Calculated properties

Compound; Symmetry; System; Theory; Remark; Result; experiment
In-Sn compound In₅Sn₂; #12; ε_[100] = +0.5%, uniaxial; MACE-MPA-0 (machine-learned potential); doubtful: it relaxed to a cell whose proportions differ from the given one's by over 8%; "energy difference ΔE with respect to the unstrained lattice 0.021 meV per atom; uniaxial stress (tension positive) 0.045 GPa"; -
LaRuIrAsP; #21; -; DFT (r2SCAN); -; "calculated density 9.516 g/cm3; mean nearest-neighbor separation 2.532 Å; unit-cell parameter a 5.700 Å; b-axis lattice constant 11.54 Å; c-axis length 5.710 Å"; -
Fe-Ir-Pt compound Fe₂Ir₄Pt₃; #12; in the Fe₂Ir₄Ni₃ lattice; hybrid DFT (HSE06); -; "density of states N(E) averaged over approximately EF ± 0.2 eV 0.565 states/eV per atom; spin polarization near the Fermi level 4.48 %; maximum spin magnetic moment on a single atom 3.367 μB"; -
CoNiAl; P3m1; -; DFT (PBEsol); -; "transverse acoustic velocity vT in polycrystalline form 3.335 km/s; elastic Debye temperature θD 487.5 K"; -
Nb-Zn-In compound NbZn₂In; #123; -; DFT (PBEsol); -; compression modulus 128 GPa; -
VIr4Fe3; I4/mmm; -; PET-OMat-S (machine-learned potential); "not the ground state; doubtful: it relaxed to a cell whose proportions differ from the given one's by over 8%"; formation energy -0.22 eV per atom; -
Cr-Al compound CrAl₃; #139; ε_[001] = -1%, uniaxial; hybrid DFT (HSE06); not the ground state; "density of states N(E) averaged over approximately EF ± 0.2 eV 0.236 states/eV per atom; spin polarization near the Fermi level -30.22 %; maximum spin magnetic moment on a single atom 3.125 μB"; -
ordered Ga₀.₈Al₀.₂As₀.₆Sb₀.₄; #44; ε_biax = -0.75% in the (100) plane; DFT (r2SCAN); -; V/N 24.8 Å^3/atom; -
ordered In₀.₂₅Al₀.₇₅P; #115; -; DFT (PBEsol); -; calculated minimum direct energy gap 1.461 eV; -
CH₄; #217; pressurized to 0.5 GPa; vdW-DF; without LO-TO splitting; highest Γ-point phonon frequency 3050 1/cm; -
Mn-Cu-Al compound MnCu₃Al₂; #65; pressurized to 8 GPa; DFT (r2SCAN); -; net spin moment 0.53 Bohr magnetons per atom; -
copper molybdenum chloride (Cu₂MoCl₆); #148; ε_biax = +1.5% in the (0001) plane; HSE06+D3(BJ); -; net spin moment 0.22 Bohr magnetons per atom; -
Ag-Pd-Sn compound AgPdSn; #216; -; PET-OMat-S (machine-learned potential); -; compression modulus 83 GPa; -
ordered Ga₀.₅In₀.₅P₀.₅As₀.₅; #119; -; r2SCAN+D3(BJ); doubtful: it includes the strain energy of another functional's geometry; energy relative to the Pmm2 ordering 10.87 meV per atom; -
delafossite YCuO2; R-3m; +3% biaxial strain in the (0001) plane, other dimensions held; DFT (r2SCAN); -; calculated minimum direct energy gap 2.952 eV; -
β-tetrathiafulvalene (C₆H₄S₄); -; pressurized to 1 GPa; r2SCAN+rVV10; -; V/N 13.1 Å^3/atom; C6H4S4 (P-1) at ambient pressure: volume = 14.46 Å³/atom (100 K, diffraction)
Al₃B₃P₄As₂; #156; -; MS2; -; calculated electronic band gap 0.55 eV; -
V2W2Mo3; C2/m; -; SCAN+rVV10; -; density of states N(E) averaged over approximately EF ± 0.2 eV 0.485 states/eV per atom; -
C2H6N4Se2; P21/c; at 3 GPa; rVV10; without LO-TO splitting; highest Γ-point phonon frequency 3261 1/cm; -
ordered Si₀.₅Sn₀.₅; #156; ε_biax = -2.25% in the (0001) plane; DFT (r2SCAN); -; average electron effective mass 0.28 m_0; -
thallium lead bromide (TlPbBr₃); #140; -; PET-OMAD-S (machine-learned potential); -; energy relative to the Pnma phase 59.39 meV per atom; -
barium tin antimonide (Ba₄Sn₂Sb₅); #10; in the Ba₄Sn₂Bi₅ lattice; AM05; -; density of states N(E) averaged over approximately EF ± 0.4 eV 0.469 states/eV per atom; -
ordered CdS₀.₇₅Se₀.₂₅; #6; sheared by +1.5% between the [100] and [001] axes; hybrid DFT (HSE06); -; "calculated minimum direct energy gap 1.915 eV; direction-averaged hole mass mh (harmonic mean) 0.422 m_0; energy difference ΔE with respect to the unstrained lattice 0.288 meV per atom; shear component of the stress tensor 0.234 GPa"; -
lithium tantalum oxide (Li₇TaO₆); #146; (101̄0) in-plane biaxial strain of +1%, no out-of-plane cell relaxation; DFT (r2SCAN); -; "direction-averaged hole mass mh (harmonic mean) 1.226 m_0; energy difference ΔE with respect to the unstrained lattice 0.957 meV per atom; mean in-plane normal stress in the tension-positive convention 2.551 GPa"; -
lead titanium oxide (PbTi₃O₇); #11; ε_[010] = -3%, uniaxial; DFT (r2SCAN); -; "maximum first-shell bond length around titanium 2.307 Å; average transverse strain 1.224 %"; -
Ni-Cu-Sn compound NiCuSn₂; #11; -; PBEsol+DMFT; -; "largest long-lived d-shell local moment in the paramagnetic state 0.031 μB; largest instantaneous d-electron local moment 0.949 μB; m*/m_band 1.104"; -
scandium selenide (Sc₂Se₃); #70; ε_[001] = +3%, uniaxial; DFT (r2SCAN); -; "maximum first-shell bond length around selenium 2.779 Å; average transverse strain -0.649 %"; -
Ba₂MnZn₂As₂O₂; #139; AFM, alternating (110) planes; hybrid DFT (HSE06); -; maximum spin magnetic moment on a single atom 4.442 μB; -
Co-Pt-Cu compound CoPt₂Cu₂; #164; -; DFT (r2SCAN); -; "density of states N(E) averaged over approximately EF ± 0.2 eV 0.671 states/eV per atom; spin polarization near the Fermi level -49.30 %; maximum spin magnetic moment on a single atom 2.077 μB"; -
Ir-Ni-Cu-Al compound IrNi₄CuAl₄; #8; ε_biax = -3% in the (100) plane; DFT (PBEsol); -; "maximum first-shell bond length around copper 2.703 Å; out-of-plane strain ε⊥ for the (100) orientation 2.886 %"; -
ScSF; #59; -; r2SCAN+D3(BJ); doubtful; direction-averaged hole mass mh (harmonic mean) 0.615 m_0; -
ZnIn₄P₄S; #160; -; DFT (r2SCAN); -; "unit-cell parameter a 4.127 Å; c-axis length 50.18 Å; calculated density 4.581 g/cm3; mean nearest-neighbor separation 2.483 Å"; -